Calculated properties

Compound  Space group  Theory  Bulk modulus B<sub>0</sub> [GPa]  lab value
Hf3Nb5Ru4  I4/mmm  r2SCAN  193  -
trigonal Sn<sub>2</sub>GeS<sub>3</sub>Se<sub>3</sub>  P3m1  HSE06+D3(BJ)  43  -
BaLaCd2Sn2  P-3m1  PBEsol  41  -
B2Al2P3As  P3m1  PBEsol  104  -
trigonal ordered Al<sub>0.125</sub>In<sub>0.75</sub>Ga<sub>0.125</sub>N  P3m1  PET-OMAD-S (machine-learned potential)  140  -
Rh2CdCu3  Cmmm  PBEsol  179  -
trigonal WNbCSn  P-3m1  PBEsol  195  -
Be2CdSSe2  Cmc21  PBE0  73  -
tetragonal PtPdSn<sub>4</sub>  P4/mmm  PET-OMAD-S (machine-learned potential)  92  -
HfNbCSn  P-6m2  PBEsol  164  -
tetragonal ordered Cs<sub>0.25</sub>K<sub>0.75</sub>H  I4/mmm  LDA  18  -
MgSe  Cmc21  PBEsol  48  MgSe (Fm-3m): bulk modulus 62.8 GPa (powder, energy-dispersive X-ray diffraction under pressure)
tetragonal Ba<sub>2</sub>SrNBi  P4/mmm  PET-MAD-S 1.6+D3(BJ) (machine-learned potential)  44  -
hexagonal Na<sub>3</sub>Ca<sub>3</sub>P<sub>2</sub>Sb  P-62m  PET-OMat-S (machine-learned potential)  38  -
TlLa2MgN  P4/mmm  HSE06  73  -
KNaTl2Si2  P4mm  PBEsol  27  -
tetragonal Zr<sub>8</sub>Co<sub>2</sub>NiPt  P422  PBEsol  136  -
Ca2MgSbAs  Cmc21  PET-OMAD-S (machine-learned potential)  41  -
cubic Ca<sub>2</sub>AgCd  Fm-3m  SevenNet-0 (machine-learned potential)  34  -
cubic strontium hexafluorozirconate  Fm-3m  SG4  49  -
tetragonal Ba<sub>2</sub>ScO<sub>3</sub>F  P4/nmm  PBEsol  93  -
rhombohedral In<sub>5</sub>Ga<sub>2</sub>As<sub>3</sub>Bi<sub>4</sub>  R3m  PET-MAD-S 1.6 (machine-learned potential)  43  -
monoclinic BaPb<sub>2</sub>SnTe<sub>4</sub>  P2/m  PBEsol  41  -
LaPtSiN  P4/nmm  PBEsol  159  -
Ti4HfRu  P4/mmm  HSE06  139  -
orthorhombic Ti<sub>2</sub>Ni<sub>2</sub>Si  Immm  PET-OMat-S (machine-learned potential)  163  -
Ga2Al2PSbAs2  Fmm2  GFN1-xTB (tight binding)  64  -
monoclinic ordered Ge<sub>0.5</sub>Sn<sub>0.5</sub>O<sub>2</sub>  P2/c  r2SCAN  228  -
NbWMoSi6  Fmm2  PBEsol  210  -
AlB4P5  R3m  PBEsol  131  -
CaCuTeF  P4/nmm  PBEsol  64  -
orthorhombic ordered Zn<sub>0.75</sub>Hg<sub>0.25</sub>S<sub>0.75</sub>Se<sub>0.25</sub>  Amm2  PBEsol  70  -